{"formula": "B3 C1 Os2", "sg": "#31", "case": "at 12 GPa", "xc": "PBE", "unit cell dimension a [Å]": 2.812, "cell length b [Å]": 8.232, "lattice constant c [Å]": 4.565, "theoretical density [g cm⁻³]": 13.35, "average nearest-neighbor distance ⟨d_NN⟩ [Å]": 1.860, "shortest bond length from B to its first coordination sphere [Å]": 1.665}
{"formula": "In3 Lu1", "sg": "#221", "xc": "PW91", "average Fermi velocity [10⁵ m/s]": 7.895}
{"formula": "yttrium monoaluminate", "sg": "#9", "xc": "PBE", "mean atomic volume [Å3/atom]": 15.1, "measured": "YAlO3 (P63/mmc): volume 12.34 Å³/atom (diffraction)"}
{"formula": "ordered AlP0.6As0.4", "sg": "#160", "xc": "PBEsol", "electron band mass [m₀]": 0.32}
{"formula": "Cd1 O6 W2 Zn1", "sg": "#155", "case": "biaxial ε_∥ = -3%, (0001) plane", "xc": "PBEsol", "calculated energy gap [eV]": 0.00}
{"formula": "Ba3 O9 Ti2 Zr1", "sg": "#123", "case": "biaxial ε_∥ = -3%, (100) plane", "xc": "HSE03", "calculated energy gap [eV]": 3.01}
{"formula": "In2SeS", "sg": "Pm", "case": "+2.4% biaxial strain in the (001) plane, other dimensions held", "xc": "PBE+D3(BJ)", "average nearest-neighbor distance ⟨d_NN⟩ [Å]": 2.608, "shortest bond length from S to its first coordination sphere [Å]": 2.562, "maximum first-shell bond length around sulfur [Å]": 2.581}
{"formula": "Fe1 Mn1 Ni3 Pd3", "sg": "#38", "xc": "optB88-vdW", "density of states within about 0.2 eV of the Fermi energy [states/eV per atom]": 0.672, "degree of spin polarisation around E_F [%]": -48.25, "maximum local spin moment [Bohr magnetons]": 3.496}
{"formula": "dititanium nitride", "sg": "#166", "xc": "PBEsol", "density of states within about 0.2 eV of the Fermi energy [states/eV per atom]": 0.803, "average Fermi velocity [10⁵ m/s]": 3.014, "Drude plasma energy ħω_p averaged over directions [eV]": 4.413, "intraband plasma frequency ω_p (E ∥ ab) [eV]": 4.216, "c-axis Drude plasma frequency [eV]": 4.783, "mean ρ_0 × λ over crystal directions [10⁻¹⁶ Ω m²]": 8.763}
{"formula": "indium monobismuthide", "sg": "#71", "case": "+0.5% [100] uniaxial strain", "xc": "PBE+D3", "calculated energy gap [eV]": 0.00}
{"formula": "NiAs-type rhodium monotelluride", "xc": "r2SCAN", "calculated energy gap [eV]": 0.00}
{"formula": "PbSi5C5Sn", "sg": "P3m1", "xc": "rev-vdW-DF2", "density of states within about 0.4 eV of the Fermi energy [states/eV per atom]": 0.132}
{"formula": "Ba1 O6 Sc2 Ti1", "sg": "#155", "xc": "MACE-MPA-0 (machine-learned potential)", "remark": "without LO-TO splitting", "top zone-centre optical mode [cm⁻¹]": 731}
{"formula": "δ3-molybdenum mononitride", "xc": "PBE", "unit cell dimension a [Å]": 5.753, "lattice constant c [Å]": 5.661, "theoretical density [g cm⁻³]": 9.002, "average nearest-neighbor distance ⟨d_NN⟩ [Å]": 2.148, "shortest bond length from Mo to its first coordination sphere [Å]": 2.133, "maximum first-shell bond length around molybdenum [Å]": 2.229, "measured": "a = 5.742, c = 5.619 Å (hexagonal delta, powder XRD); MoN (hexagonal): density 9.18 g/cm³ (theoretical density)"}
{"formula": "B3 Mn3 Tc4", "sg": "#36", "xc": "PBE", "formation energy [eV atom⁻¹]": -0.25}
{"formula": "AlB4N5", "sg": "R3m", "xc": "GFN1-xTB (tight binding)", "B_0 [GPa]": 292}
{"formula": "C1 Ge1 Si14", "sg": "#111", "xc": "HSE06@PBE", "calculated energy gap [eV]": 0.69}
{"formula": "ordered Zr0.8Hf0.2N", "sg": "#166", "xc": "LDA", "remark": "doubtful: it includes the strain energy of another functional's geometry", "formation energy [eV atom⁻¹]": -2.19}
{"formula": "Ga1 In1 O3", "sg": "#155", "case": "biaxial ε_∥ = +1.2%, (0001) plane", "xc": "PBE", "strain perpendicular to the (0001) plane [%]": -1.019}
{"formula": "Ag1 Au1 Co2", "sg": "#187", "case": "+1.5% [1-100] uniaxial strain", "xc": "MACE-MPA-0 (machine-learned potential)", "strain energy E_s [meV/atom]": 1.373, "σ_uniaxial (tensile > 0) [GPa]": 1.972}
{"formula": "Co3NiSi8", "sg": "C2/m", "case": "+1% biaxial strain in the (001) plane", "xc": "PBE", "mean atomic volume [Å3/atom]": 13.0}
{"formula": "Ti3Hg", "sg": "Pm-3m", "xc": "RPBE", "mean atomic volume [Å3/atom]": 18.2, "measured": "volume 18.07 Å³/atom (diffraction)"}
{"formula": "α-tin(II) oxide", "sg": "#129", "xc": "PBE+D3(BJ)", "mean atomic volume [Å3/atom]": 17.5, "measured": "volume 18.13 Å³/atom (296 K, diffraction)"}
{"formula": "Mo1 S1 Se1", "sg": "#187", "xc": "LDA", "calculated direct band gap [eV]": 0.954}